Relaxed structures from a DFT study of Re on Ti's site in PbTiO3 (P4mm)

They can include metastable forms and reference structures, such as a clean host or a free molecule. Learned potentials proposed many of the starting structures, and made any amorphous part.

A periodic cell (O36Pb12ReTi11, charge +3), relaxed in r2SCAN with forces of up to 0.54 eV/Å left:
60
Lattice="7.6846 -3.8423 4.4826 3.8423 7.6846 -4.4826 -3.8423 7.6846 4.4826" pbc="T T T"
O 3.859 5.784 -2.801
Ti 5.772 5.712 -2.394
O 5.752 5.753 -0.634
O 1.903 9.613 -0.606
O 1.955 5.802 -0.544
O 1.921 1.922 -0.377
Pb 3.967 3.96 -0.039
Pb 7.692 3.843 0.083
Pb -0.05 7.738 0.121
Pb 3.801 7.683 0.103
Pb 7.699 7.664 0.117
Pb -0.037 11.464 0.127
Pb 3.817 11.526 0.113
O 1.923 0.077 1.646
O 3.769 1.92 1.625
O 1.919 3.772 1.629
O 3.823 5.742 1.643
O 5.743 0.005 1.673
O 0.077 1.921 1.654
O 7.704 1.927 1.729
O 5.729 3.839 1.655
O 9.639 3.86 1.675
O -0.003 5.739 1.679
O 7.667 5.759 1.697
O 1.919 7.69 1.713
O 5.748 7.688 1.687
O 3.848 9.605 1.699
O 1.92 11.516 1.716
O -0.015 9.595 1.787
Re 1.927 1.928 1.909
Ti 5.83 1.934 2.086
Ti 1.915 5.814 2.091
Ti 5.733 5.77 2.14
Ti 9.537 5.761 2.125
Ti 9.633 1.933 2.177
Ti 1.936 9.599 2.191
Ti 5.758 9.59 2.192
Ti -1.912 9.613 2.314
O 1.943 1.936 3.646
O 5.744 -1.913 3.923
O 5.781 1.911 3.851
O -1.912 5.725 3.941
O 1.914 5.776 3.854
O 5.739 5.75 3.898
O 1.942 9.602 3.949
O 5.792 9.611 3.956
Pb 7.543 0.142 4.455
Pb 0.147 7.558 4.455
Pb 7.567 11.407 4.472
Pb 3.898 3.891 4.645
Pb 3.897 7.642 4.62
O 5.777 -0.01 6.136
O -0.004 5.774 6.13
O 3.834 1.908 6.191
O 1.921 3.832 6.196
O 3.861 5.761 6.246
O 5.751 3.855 6.258
O 5.771 7.672 6.28
Ti 1.921 5.753 6.647
Ti 5.75 1.914 6.666

A periodic cell (O36Pb12ReTi11, charge +1, atomic moments summing to 1.9 μB), relaxed in r2SCAN with forces of up to 0.36 eV/Å left:
60
Lattice="7.6846 -3.8423 4.4826 3.8423 7.6846 -4.4826 -3.8423 7.6846 4.4826" pbc="T T T"
O 3.832 5.719 -2.785
Ti 5.771 5.748 -2.356
O 5.766 5.736 -0.587
O 1.924 5.816 -0.57
O 1.932 9.62 -0.646
O 1.915 1.915 -0.377
Pb 3.905 3.966 0.023
Pb 7.683 3.848 0.085
Pb -0.03 7.734 0.133
Pb 3.828 7.719 0.08
Pb 7.657 7.705 0.066
Pb -0.007 11.464 0.148
Pb 3.845 11.49 0.1
O 0.012 1.93 1.599
O 3.833 1.919 1.586
O 1.917 -0.07 1.686
O 5.756 -0.023 1.687
O 7.683 1.912 1.701
O 9.613 3.838 1.665
O 1.921 3.921 1.669
O 5.755 3.86 1.65
O -0.02 5.802 1.685
O 3.852 5.803 1.653
O 7.688 5.772 1.665
O 1.919 7.715 1.678
O 5.777 7.704 1.671
O 3.858 9.601 1.701
O 1.921 11.491 1.697
O -0.026 9.593 1.784
Re 1.923 1.929 1.889
Ti 5.777 1.931 2.071
Ti 1.927 5.783 2.12
Ti 5.763 5.777 2.124
Ti 9.585 5.776 2.079
Ti 9.603 1.927 2.153
Ti 1.933 9.598 2.197
Ti 5.769 9.59 2.191
Ti -1.926 9.602 2.306
O 1.938 1.935 3.7
O 5.753 1.934 3.836
O 5.743 -1.92 3.935
O -1.929 5.71 3.923
O 1.932 5.794 3.891
O 5.759 5.761 3.883
O 1.959 9.586 3.955
O 5.793 9.581 3.953
Pb 7.599 0.14 4.511
Pb 0.095 7.557 4.524
Pb 7.627 11.407 4.541
Pb 3.856 3.86 4.607
Pb 3.879 7.634 4.621
O 5.76 0.025 6.119
O 3.833 1.922 6.169
O 1.936 3.822 6.197
O 0.014 5.717 6.156
O 3.858 5.749 6.244
O 5.737 3.865 6.251
O 5.745 7.653 6.272
Ti 5.749 1.918 6.647
Ti 1.924 5.747 6.661

A periodic cell (O36Pb12ReTi11, charge -1, atomic moments summing to 2 μB), relaxed in r2SCAN with forces of up to 0.36 eV/Å left:
60
Lattice="7.6846 -3.8423 4.4826 3.8423 7.6846 -4.4826 -3.8423 7.6846 4.4826" pbc="T T T"
O 3.82 5.723 -2.785
Ti 5.775 5.74 -2.383
O 5.757 5.724 -0.601
O 1.885 9.627 -0.594
O 1.909 5.787 -0.545
O 1.906 1.906 -0.378
Pb 3.873 7.762 0.043
Pb 7.617 7.755 0.034
Pb 3.892 11.439 0.047
Pb 11.439 3.748 0.099
Pb 7.684 3.854 0.104
Pb 3.931 3.953 0.053
Pb -0.028 7.727 0.136
Pb -0.005 11.47 0.147
O 3.868 5.803 1.643
O 7.671 5.783 1.638
O 5.776 7.715 1.65
O 1.914 -0.081 1.689
O 5.786 -0.034 1.689
O -0.08 1.934 1.691
O 3.923 1.911 1.681
O 7.701 1.899 1.681
O 9.58 3.829 1.69
O 1.932 3.931 1.681
O 5.782 3.862 1.666
O -0.021 5.796 1.699
O 1.923 7.719 1.655
O 3.858 9.605 1.674
O 1.917 11.489 1.675
Re 1.925 1.927 1.834
O -0.025 9.593 1.777
Ti 5.773 1.925 2.105
Ti 1.939 5.788 2.097
Ti 5.777 5.782 2.115
Ti 9.583 5.782 2.11
Ti 9.593 1.915 2.171
Ti 1.928 9.599 2.163
Ti 5.767 9.601 2.16
Ti -1.941 9.588 2.289
O 1.943 1.949 3.775
O 5.753 -1.943 3.921
O 5.792 1.924 3.891
O -1.943 5.736 3.931
O 1.941 5.806 3.884
O 5.784 5.784 3.88
O 1.959 9.586 3.931
O 5.795 9.596 3.927
Pb 0.113 7.571 4.549
Pb 7.57 0.114 4.554
Pb 3.801 3.796 4.554
Pb 3.88 7.634 4.627
O 5.732 0.038 6.142
O 3.83 1.939 6.15
O 0.023 5.724 6.142
O 1.931 3.824 6.155
O 5.746 3.864 6.24
O 3.858 5.737 6.231
O 5.746 7.646 6.265
Ti 5.748 1.929 6.648
Ti 1.926 5.743 6.641

A periodic cell (O36Pb12ReTi11, atomic moments summing to 2.8 μB), relaxed in r2SCAN with forces of up to 0.24 eV/Å left:
60
Lattice="7.6846 -3.8423 4.4826 3.8423 7.6846 -4.4826 -3.8423 7.6846 4.4826" pbc="T T T"
Pb 3.761 7.594 -4.389
O 3.823 5.721 -2.784
Ti 5.778 5.737 -2.383
O 5.764 5.727 -0.609
O 1.91 5.794 -0.552
O 1.888 9.626 -0.599
O 1.908 1.908 -0.382
Pb 3.922 3.951 0.048
Pb 3.878 7.76 0.031
Pb 7.61 7.759 0.027
Pb 3.895 11.446 0.039
Pb 7.684 3.857 0.099
Pb -0.031 7.727 0.133
Pb -0.007 11.472 0.143
O 3.866 5.8 1.645
O 7.671 5.778 1.649
O 1.914 -0.076 1.683
O 5.785 -0.03 1.692
O -0.075 1.931 1.685
O 3.917 1.908 1.673
O 7.698 1.9 1.689
O 9.583 3.831 1.688
O 1.931 3.924 1.671
O 5.779 3.86 1.665
O -0.018 5.796 1.699
O 1.922 7.715 1.663
O 5.772 7.712 1.655
O 3.857 9.604 1.676
O 1.917 11.491 1.683
Re 1.923 1.926 1.837
O -0.026 9.593 1.783
Ti 5.774 1.929 2.108
Ti 1.94 5.79 2.1
Ti 5.776 5.783 2.121
Ti 9.578 5.784 2.113
Ti 9.594 1.918 2.173
Ti 1.93 9.598 2.168
Ti 5.766 9.599 2.165
Ti -1.938 9.589 2.295
O 1.943 1.939 3.773
O 5.75 -1.943 3.919
O 5.788 1.929 3.885
O -1.943 5.727 3.928
O 1.944 5.804 3.877
O 5.777 5.781 3.879
O 1.962 9.583 3.927
O 5.79 9.594 3.926
Pb 0.11 7.578 4.545
Pb 7.578 0.109 4.552
Pb 3.806 3.804 4.554
Pb 3.884 7.635 4.624
O 5.735 0.035 6.145
O 0.021 5.725 6.144
O 3.831 1.937 6.157
O 1.931 3.825 6.165
O 5.745 3.863 6.246
O 3.857 5.741 6.239
O 5.748 7.647 6.269
Ti 1.926 5.744 6.647
Ti 5.749 1.926 6.654

A periodic cell (O36Pb12ReTi11, charge +2, atomic moments summing to 0.9 μB), relaxed in r2SCAN with forces of up to 0.57 eV/Å left:
60
Lattice="7.6846 -3.8423 4.4826 3.8423 7.6846 -4.4826 -3.8423 7.6846 4.4826" pbc="T T T"
O 3.837 5.755 -2.794
Ti 5.766 5.746 -2.394
O 5.763 5.776 -0.635
O 1.916 9.614 -0.613
O 1.938 5.81 -0.548
O 1.92 1.922 -0.376
Pb 3.944 3.943 -0.006
Pb 7.69 3.845 0.09
Pb -0.042 7.73 0.13
Pb 3.8 7.677 0.105
Pb 7.703 7.666 0.113
Pb -0.029 11.47 0.14
Pb 3.813 11.529 0.118
O 1.922 0.025 1.617
O 0.024 1.921 1.621
O 3.822 1.922 1.593
O 1.92 3.826 1.6
O 5.758 3.857 1.649
O 3.842 5.769 1.641
O 5.759 -0.018 1.675
O 7.689 1.913 1.715
O 9.608 3.844 1.679
O -0.017 5.766 1.679
O 7.684 5.774 1.683
O 1.921 7.69 1.702
O 5.762 7.7 1.68
O 3.851 9.602 1.7
O 1.921 11.516 1.711
O -0.016 9.596 1.786
Re 1.926 1.928 1.934
Ti 5.792 1.932 2.082
Ti 1.915 5.781 2.089
Ti 5.753 5.774 2.132
Ti 9.576 5.765 2.115
Ti 9.612 1.932 2.172
Ti 1.939 9.598 2.185
Ti 5.764 9.591 2.2
Ti -1.915 9.611 2.314
O 1.947 1.936 3.658
O 5.759 1.927 3.845
O 1.926 5.754 3.848
O 5.738 -1.912 3.927
O -1.916 5.716 3.944
O 5.748 5.751 3.891
O 1.954 9.594 3.943
O 5.781 9.591 3.962
Pb 7.57 0.122 4.49
Pb 0.124 7.579 4.49
Pb 7.588 11.429 4.513
Pb 3.896 3.891 4.643
Pb 3.887 7.643 4.624
O 5.76 0.012 6.139
O 0.006 5.749 6.134
O 3.834 1.921 6.193
O 1.923 3.825 6.197
O 3.861 5.748 6.247
O 5.749 3.862 6.254
O 5.757 7.66 6.277
Ti 1.92 5.748 6.65
Ti 5.749 1.916 6.667

A periodic cell (O69Pb23ReTi22, charge +3), relaxed in r2SCAN:
115
Lattice="-11.5269 3.8423 0 0 -11.5269 4.4826 -3.8423 7.6846 8.9651" pbc="T T T"
O -1.899 0.023 1.622
O -11.518 1.959 1.619
O -7.704 1.957 1.624
O -9.604 3.921 1.605
O -3.837 -1.895 1.667
O -9.611 -0.011 1.676
O -5.783 0.017 1.67
O -3.865 1.942 1.672
Ti -9.606 -1.941 2.145
Ti -5.759 -1.911 2.102
Ti -1.918 -1.91 2.102
Ti -9.612 1.857 2.067
Ti -5.794 1.93 2.116
Ti -1.994 1.928 2.076
O -9.603 5.763 3.623
O -9.609 1.92 3.819
O -1.93 1.921 3.825
O -5.748 -5.766 3.897
O -1.895 -5.781 3.86
O -9.606 -1.926 3.904
O -5.781 -1.938 3.871
O -1.902 -1.907 3.861
O -5.802 1.939 3.872
O -9.604 -5.761 4.05
Pb -7.555 -7.806 4.42
Pb -11.649 -3.705 4.426
Pb -7.541 -3.705 4.434
Pb -3.839 -7.673 4.53
Pb -11.522 0.047 4.548
Pb -3.798 -3.816 4.551
Pb -7.672 0.041 4.563
Pb -3.848 0.01 4.571
Pb -11.57 3.814 4.583
Pb -7.649 3.804 4.594
Pb -3.839 3.841 4.575
O -5.792 -7.668 6.109
O -1.888 -7.688 6.112
O -11.452 -5.757 6.095
O -7.754 -5.757 6.094
O -9.602 -3.911 6.095
O -5.778 -3.854 6.116
O -1.898 -3.848 6.146
O -11.502 -1.945 6.117
O -7.69 -1.948 6.125
O -3.843 -1.932 6.147
O -11.522 1.938 6.138
O -13.447 3.841 6.131
O -5.767 3.841 6.147
O -9.605 3.865 6.144
O -11.517 5.763 6.141
O -7.701 5.77 6.138
O -3.814 -5.771 6.158
O -9.602 0.028 6.166
O -5.775 -0.003 6.162
O -7.686 1.937 6.159
O -3.841 1.92 6.158
O -13.443 7.681 6.152
Re -9.603 -5.759 6.358
Ti -5.682 -5.757 6.569
Ti -1.885 -5.756 6.608
Ti -5.755 -1.919 6.607
Ti -1.923 -1.922 6.607
Ti -9.596 -1.84 6.569
Ti -5.753 1.914 6.626
Ti -9.609 1.962 6.628
Ti -13.443 5.754 6.612
Ti -5.779 5.762 6.577
Ti -9.613 5.768 6.65
O -5.751 -5.761 8.32
O -9.604 -1.909 8.322
O -5.752 5.797 8.345
O -13.415 -1.923 8.364
O -5.759 -1.939 8.365
O -13.444 1.924 8.36
O -9.622 1.949 8.383
O -5.751 1.923 8.385
O -13.441 5.744 8.37
O -9.613 5.774 8.41
O -13.449 9.604 8.377
Pb -3.974 7.559 8.904
Pb -7.684 0.014 9.05
Pb -3.85 3.798 9.026
Pb -11.533 7.638 9.034
Pb -7.721 7.68 9.036
Pb -11.577 -3.803 9.074
Pb -7.637 -3.796 9.062
Pb -3.809 -3.82 9.07
Pb -11.541 0.033 9.075
Pb -3.821 -0.027 9.07
Pb -11.55 3.816 9.084
Pb -7.693 3.842 9.058
O -3.844 -5.754 10.643
O -9.608 -3.854 10.617
O -5.762 -3.837 10.623
O -11.531 -1.92 10.629
O -7.683 -1.927 10.621
O -9.608 0.001 10.644
O -5.758 -0.002 10.642
O -7.681 1.928 10.636
O -3.834 1.911 10.639
O -5.748 3.857 10.628
O -3.822 -1.927 10.704
O -13.443 0.017 10.703
O -11.543 1.923 10.713
O -13.451 3.816 10.711
O -9.605 3.846 10.655
O -11.534 5.757 10.652
Ti -13.456 -1.92 11.098
Ti -9.602 -1.932 11.055
Ti -5.758 -1.913 11.093
Ti -9.6 1.925 11.099
Ti -5.764 1.934 11.055
Ti -13.446 1.917 11.221
O -9.63 -1.903 12.824
O -5.773 -1.914 12.856

A periodic cell (O69Pb23ReTi22, charge +1, atomic moments summing to 1.9 μB), relaxed in r2SCAN with forces of up to 0.19 eV/Å left:
115
Lattice="-11.5269 3.8423 0 0 -11.5269 4.4826 -3.8423 7.6846 8.9651" pbc="T T T"
O -1.915 -0.004 1.641
O -3.842 -1.926 1.668
O -9.606 -0.018 1.664
O -5.754 0 1.672
O -11.537 1.893 1.654
O -7.679 1.897 1.661
O -3.845 1.923 1.665
O -9.611 3.778 1.658
Ti -9.604 -1.919 2.143
Ti -5.756 -1.916 2.119
Ti -1.923 -1.922 2.122
Ti -9.608 1.903 2.12
Ti -5.769 1.92 2.125
Ti -1.941 1.93 2.071
O -9.606 5.763 3.691
O -1.901 1.923 3.824
O -5.743 -5.761 3.911
O -1.916 -5.761 3.886
O -9.606 -1.888 3.902
O -5.766 -1.92 3.883
O -1.921 -1.912 3.88
O -9.607 1.909 3.88
O -5.765 1.929 3.882
O -9.608 -5.762 4.063
Pb -7.616 -7.796 4.512
Pb -11.589 -3.717 4.524
Pb -7.622 -3.717 4.53
Pb -3.84 -7.675 4.565
Pb -3.825 -3.814 4.575
Pb -11.523 0.044 4.58
Pb -7.684 0.039 4.587
Pb -3.839 0.013 4.57
Pb -11.536 3.835 4.568
Pb -7.687 3.83 4.57
Pb -3.843 3.844 4.565
O -5.769 -7.688 6.131
O -1.915 -7.664 6.14
O -11.511 -5.761 6.062
O -7.698 -5.759 6.064
O -5.769 -3.824 6.142
O -5.763 3.847 6.138
O -13.444 3.852 6.136
O -9.606 3.856 6.141
O -11.516 5.767 6.13
O -7.7 5.767 6.13
O -13.442 7.679 6.14
O -3.84 -5.753 6.157
O -9.603 -3.764 6.16
O -1.931 -3.826 6.161
O -11.532 -1.882 6.158
O -7.672 -1.881 6.165
O -3.84 -1.902 6.156
O -9.606 0.029 6.161
O -5.749 0.015 6.161
O -11.528 1.94 6.152
O -7.683 1.939 6.167
O -3.833 1.934 6.152
Re -9.604 -5.756 6.361
Ti -5.742 -5.753 6.563
Ti -1.915 -5.738 6.621
Ti -9.602 -1.888 6.628
Ti -5.752 -1.901 6.623
Ti -1.921 -1.907 6.614
Ti -9.611 1.936 6.618
Ti -5.755 1.926 6.615
Ti -13.441 5.759 6.608
Ti -9.612 5.762 6.631
Ti -5.775 5.761 6.587
O -5.781 -5.756 8.319
O -5.767 5.764 8.348
O -13.445 -1.9 8.38
O -9.609 -1.889 8.389
O -5.744 -1.914 8.383
O -13.448 1.935 8.372
O -9.626 1.934 8.378
O -5.755 1.922 8.376
O -13.439 5.744 8.367
O -9.611 5.756 8.388
O -13.45 9.572 8.359
Pb -3.904 7.57 8.992
Pb -7.7 7.678 9.049
Pb -11.533 -3.83 9.051
Pb -7.677 -3.82 9.053
Pb -3.825 -3.819 9.081
Pb -11.541 0.024 9.087
Pb -7.689 0.008 9.066
Pb -3.827 -0.016 9.09
Pb -11.547 3.821 9.092
Pb -7.691 3.833 9.063
Pb -3.844 3.812 9.055
Pb -11.534 7.657 9.057
O -3.847 -5.758 10.631
O -9.608 -3.852 10.622
O -5.765 -3.838 10.634
O -11.532 -1.92 10.631
O -7.686 -1.921 10.635
O -7.689 1.917 10.649
O -5.773 3.838 10.636
O -3.824 -1.923 10.711
O -13.45 0.021 10.71
O -9.614 0.005 10.656
O -5.762 -0.001 10.653
O -11.551 1.923 10.718
O -3.84 1.913 10.653
O -13.45 3.82 10.719
O -9.61 3.839 10.657
O -11.527 5.757 10.654
Ti -13.452 -1.929 11.084
Ti -9.606 -1.928 11.069
Ti -5.765 -1.918 11.106
Ti -9.607 1.925 11.12
Ti -5.769 1.929 11.089
Ti -13.452 1.92 11.233
O -9.617 -1.925 12.832
O -5.786 -1.921 12.863

A periodic cell (O69Pb23ReTi22, atomic moments summing to 2.8 μB), relaxed in r2SCAN with forces of up to 0.18 eV/Å left:
115
Lattice="-11.5269 3.8423 0 0 -11.5269 4.4826 -3.8423 7.6846 8.9651" pbc="T T T"
Pb -0.085 -0.085 0.062
O -3.85 -1.94 1.669
O -9.607 -0.021 1.666
O -5.762 -0.01 1.677
O -1.946 -0.015 1.661
O -11.542 1.891 1.657
O -7.674 1.899 1.668
O -3.857 1.907 1.661
O -9.615 3.771 1.657
Ti -9.608 -1.925 2.148
Ti -5.762 -1.922 2.124
Ti -1.929 -1.928 2.128
Ti -9.607 1.905 2.112
Ti -5.761 1.916 2.139
Ti -1.942 1.924 2.119
O -9.606 5.764 3.77
O -5.739 -5.763 3.9
O -1.919 -5.77 3.881
O -9.609 -1.895 3.904
O -5.772 -1.93 3.886
O -1.927 -1.924 3.884
O -9.607 1.917 3.875
O -5.758 1.918 3.895
O -1.93 1.92 3.881
O -9.613 -5.765 4.073
Pb -11.488 3.894 4.522
Pb -7.739 3.897 4.526
Pb -7.598 -7.765 4.553
Pb -3.844 -7.678 4.585
Pb -11.617 -3.752 4.56
Pb -3.825 -3.82 4.586
Pb -7.606 -3.745 4.565
Pb -11.529 0.045 4.58
Pb -7.681 0.044 4.589
Pb -3.833 0.016 4.578
Pb -3.841 3.85 4.577
O -11.604 -5.765 6.143
O -11.524 1.943 6.146
O -13.441 3.857 6.138
O -9.608 3.859 6.136
O -5.766 3.854 6.144
O -11.521 5.769 6.135
O -7.7 5.771 6.138
O -13.442 7.681 6.15
O -5.742 -7.693 6.161
O -1.946 -7.662 6.165
O -7.612 -5.761 6.155
O -3.833 -5.741 6.152
O -9.606 -3.762 6.157
O -5.744 -3.814 6.163
O -1.926 -3.82 6.159
O -11.541 -1.889 6.158
O -7.668 -1.885 6.17
O -3.834 -1.892 6.159
O -9.611 0.026 6.152
O -5.754 0.018 6.16
O -7.692 1.939 6.162
O -3.842 1.935 6.158
Re -9.607 -5.759 6.314
Ti -5.748 -5.748 6.611
Ti -1.926 -5.733 6.628
Ti -9.606 -1.893 6.612
Ti -5.746 -1.896 6.631
Ti -1.91 -1.896 6.608
Ti -9.613 1.936 6.611
Ti -5.771 1.939 6.606
Ti -13.448 5.762 6.603
Ti -9.615 5.764 6.625
Ti -5.77 5.765 6.586
O -5.768 5.766 8.349
O -5.755 -5.747 8.376
O -13.456 -1.884 8.387
O -9.616 -1.899 8.376
O -5.737 -1.899 8.39
O -13.44 1.945 8.368
O -9.629 1.936 8.372
O -5.765 1.929 8.368
O -13.442 5.744 8.365
O -9.62 5.754 8.379
O -13.441 9.568 8.364
Pb -11.487 -3.888 9.008
Pb -7.732 -3.879 9.011
Pb -3.832 -3.821 9.088
Pb -11.549 0.015 9.087
Pb -7.692 -0.003 9.057
Pb -3.829 -0.017 9.088
Pb -11.553 3.819 9.092
Pb -7.693 3.832 9.059
Pb -3.845 3.816 9.054
Pb -11.536 7.661 9.061
Pb -7.704 7.681 9.058
O -3.84 -5.753 10.642
O -9.614 -3.85 10.62
O -5.767 -3.839 10.633
O -11.53 -1.916 10.629
O -7.697 -1.919 10.626
O -9.617 0.006 10.645
O -5.768 -0.002 10.642
O -7.692 1.916 10.639
O -3.843 1.911 10.649
O -9.616 3.834 10.649
O -5.775 3.833 10.632
O -3.828 -1.921 10.715
O -13.449 0.023 10.714
O -11.556 1.923 10.72
O -13.453 3.816 10.719
O -11.532 5.752 10.654
Ti -13.441 -1.934 11.089
Ti -9.612 -1.926 11.069
Ti -5.783 -1.926 11.09
Ti -9.61 1.922 11.11
Ti -5.772 1.923 11.085
Ti -13.458 1.917 11.237
O -9.622 -1.924 12.832
O -5.805 -1.929 12.848

A periodic cell (O69Pb23ReTi22, charge +2, atomic moments summing to 0.9 μB), relaxed in r2SCAN:
115
Lattice="-11.5269 3.8423 0 0 -11.5269 4.4826 -3.8423 7.6846 8.9651" pbc="T T T"
O -1.916 0.004 1.633
O -11.529 1.929 1.631
O -7.687 1.93 1.637
O -9.605 3.872 1.582
O -3.841 -1.919 1.669
O -9.608 -0.006 1.673
O -5.768 0.006 1.672
O -3.849 1.927 1.671
Ti -9.605 -1.928 2.148
Ti -5.758 -1.915 2.112
Ti -1.92 -1.917 2.109
Ti -9.609 1.886 2.074
Ti -5.776 1.925 2.119
Ti -1.956 1.926 2.08
O -9.603 5.76 3.653
O -9.608 1.929 3.827
O -1.915 1.92 3.831
O -5.741 -5.766 3.9
O -1.914 -5.766 3.871
O -9.608 -1.905 3.905
O -5.767 -1.922 3.877
O -1.906 -1.906 3.87
O -5.784 1.937 3.879
O -9.605 -5.763 4.047
Pb -7.585 -7.778 4.473
Pb -11.621 -3.735 4.478
Pb -7.579 -3.735 4.483
Pb -3.84 -7.675 4.551
Pb -3.815 -3.82 4.56
Pb -11.527 0.033 4.556
Pb -7.676 0.026 4.568
Pb -3.846 0.009 4.566
Pb -11.574 3.801 4.588
Pb -7.642 3.793 4.597
Pb -3.84 3.842 4.57
O -5.77 -7.682 6.122
O -1.912 -7.676 6.127
O -11.497 -5.761 6.068
O -7.71 -5.757 6.067
O -9.604 -3.866 6.073
O -5.764 -3.836 6.128
O -11.523 -1.92 6.127
O -7.681 -1.921 6.136
O -11.525 1.932 6.141
O -13.441 3.843 6.135
O -5.765 3.839 6.143
O -9.605 3.856 6.145
O -11.515 5.763 6.14
O -7.701 5.765 6.137
O -13.442 7.681 6.149
O -3.833 -5.759 6.157
O -1.915 -3.839 6.15
O -3.841 -1.914 6.151
O -9.605 0.017 6.159
O -5.763 0.004 6.158
O -7.683 1.931 6.16
O -3.834 1.923 6.157
Re -9.605 -5.761 6.405
Ti -5.722 -5.755 6.569
Ti -1.906 -5.752 6.608
Ti -9.604 -1.878 6.572
Ti -5.756 -1.914 6.611
Ti -1.927 -1.923 6.61
Ti -9.61 1.941 6.622
Ti -5.748 1.911 6.623
Ti -13.44 5.755 6.613
Ti -9.612 5.76 6.649
Ti -5.779 5.76 6.587
O -5.767 -5.761 8.322
O -9.61 -1.921 8.325
O -5.766 5.773 8.348
O -13.429 -1.918 8.369
O -5.757 -1.933 8.371
O -13.447 1.922 8.365
O -9.626 1.934 8.377
O -5.751 1.916 8.381
O -13.44 5.742 8.37
O -9.614 5.761 8.407
O -13.451 9.587 8.376
Pb -3.849 3.808 9.04
Pb -3.94 7.589 8.955
Pb -11.529 7.65 9.048
Pb -7.71 7.68 9.047
Pb -11.579 -3.798 9.077
Pb -7.633 -3.793 9.07
Pb -3.815 -3.824 9.074
Pb -11.54 0.028 9.079
Pb -7.686 0.011 9.054
Pb -3.823 -0.02 9.081
Pb -11.547 3.819 9.092
Pb -7.693 3.838 9.062
O -3.846 -5.759 10.64
O -9.607 -3.858 10.619
O -5.765 -3.838 10.628
O -11.533 -1.923 10.63
O -7.683 -1.926 10.622
O -9.61 -0.004 10.643
O -5.76 -0.003 10.645
O -7.685 1.919 10.636
O -3.836 1.913 10.645
O -5.76 3.846 10.63
O -3.824 -1.927 10.706
O -13.447 0.016 10.704
O -11.545 1.917 10.712
O -13.45 3.819 10.715
O -9.61 3.838 10.656
O -11.533 5.758 10.654
Ti -13.458 -1.921 11.1
Ti -9.603 -1.935 11.067
Ti -5.759 -1.913 11.1
Ti -9.601 1.92 11.106
Ti -5.767 1.931 11.071
Ti -13.447 1.918 11.221
O -9.616 -1.923 12.829
O -5.782 -1.918 12.859

A periodic cell (O36Pb12ReTi11, charge +2, net moment 1 μB), relaxed in HSE06 with forces of up to 0.12 eV/Å left:
60
Lattice="7.6846 -3.8423 4.4826 3.8423 7.6846 -4.4826 -3.8423 7.6846 4.4826" pbc="T T T"
O 3.838 5.763 -2.799
Ti 5.763 5.751 -2.382
O 5.766 5.78 -0.665
O 1.936 5.808 -0.586
O 1.917 9.612 -0.646
O 1.922 1.921 -0.428
Pb 3.942 3.939 0.021
Pb 11.429 3.747 0.057
Pb 7.688 3.841 0.125
Pb -0.038 7.725 0.165
Pb 3.796 7.674 0.151
Pb 7.704 7.663 0.161
Pb -0.028 11.479 0.176
Pb 3.811 11.537 0.168
O 1.922 0.046 1.603
O 0.044 1.922 1.611
O 3.801 1.923 1.583
O 1.922 3.803 1.587
O 5.753 3.853 1.642
O 3.839 5.764 1.634
O 5.756 -0.013 1.669
O 7.686 1.916 1.715
O 9.612 3.845 1.673
O -0.013 5.758 1.674
O 7.684 5.771 1.685
O 1.92 7.685 1.7
O 5.758 7.697 1.686
O 3.85 9.603 1.703
O 1.922 11.521 1.711
O -0.014 9.597 1.78
Re 1.925 1.927 1.933
Ti 5.791 1.932 2.092
Ti 1.916 5.775 2.098
Ti 5.751 5.771 2.139
Ti 9.578 5.76 2.124
Ti 9.61 1.933 2.173
Ti 1.941 9.598 2.189
Ti 5.763 9.592 2.203
Ti -1.911 9.612 2.303
O 1.946 1.937 3.633
O 5.755 1.929 3.812
O 1.93 5.746 3.814
O 5.736 -1.908 3.891
O -1.914 5.719 3.908
O 5.745 5.748 3.858
O 1.953 9.594 3.908
O 5.775 9.588 3.928
Pb 7.575 0.118 4.518
Pb 0.124 7.586 4.519
Pb 3.898 3.893 4.693
Pb 3.885 7.652 4.659
O 5.764 0.003 6.136
O 0.002 5.758 6.133
O 3.837 1.918 6.201
O 1.922 3.83 6.203
O 3.861 5.753 6.248
O 5.754 3.857 6.254
O 5.761 7.66 6.272
Ti 5.752 1.911 6.67
Ti 1.92 5.753 6.653

A periodic cell (O36Pb12ReTi11, charge +1, net moment 2 μB), relaxed in HSE06:
60
Lattice="7.6846 -3.8423 4.4826 3.8423 7.6846 -4.4826 -3.8423 7.6846 4.4826" pbc="T T T"
Pb 3.788 7.567 -4.392
O 3.831 5.722 -2.787
Ti 5.77 5.751 -2.345
O 1.935 9.619 -0.682
O 5.769 5.74 -0.618
O 1.922 5.815 -0.603
O 1.916 1.916 -0.424
Pb 7.683 3.846 0.12
Pb 3.901 3.964 0.058
Pb 3.825 7.713 0.124
Pb 7.665 7.7 0.113
Pb 3.845 11.501 0.147
Pb -0.028 7.731 0.171
Pb -0.009 11.475 0.184
O 0.027 1.927 1.584
O 3.816 1.92 1.573
O 5.75 3.856 1.645
O 1.917 -0.064 1.683
O 5.751 -0.019 1.682
O 7.679 1.915 1.701
O 9.617 3.835 1.659
O 1.921 3.911 1.665
O -0.021 5.798 1.681
O 3.848 5.8 1.651
O 7.688 5.767 1.666
O 1.919 7.71 1.677
O 5.777 7.703 1.669
O 3.86 9.601 1.697
O 1.922 11.494 1.696
O -0.025 9.595 1.781
Re 1.922 1.927 1.884
Ti 5.776 1.933 2.082
Ti 1.925 5.775 2.13
Ti 5.761 5.777 2.127
Ti 9.586 5.77 2.085
Ti 9.602 1.927 2.16
Ti 1.936 9.597 2.195
Ti 5.77 9.592 2.188
Ti -1.923 9.602 2.299
O 1.938 1.936 3.668
O 5.744 1.938 3.804
O 5.755 5.762 3.845
O 5.746 -1.919 3.897
O -1.927 5.709 3.889
O 1.935 5.788 3.858
O 1.955 9.587 3.914
O 5.787 9.578 3.912
Pb 7.606 0.133 4.548
Pb 0.089 7.562 4.561
Pb 3.856 3.865 4.655
Pb 3.876 7.642 4.657
O 5.768 0.018 6.12
O 3.837 1.921 6.167
O 1.936 3.826 6.196
O 0.012 5.724 6.159
O 3.859 5.755 6.246
O 5.74 3.864 6.25
O 5.746 7.651 6.27
Ti 5.751 1.916 6.652
Ti 1.925 5.749 6.661
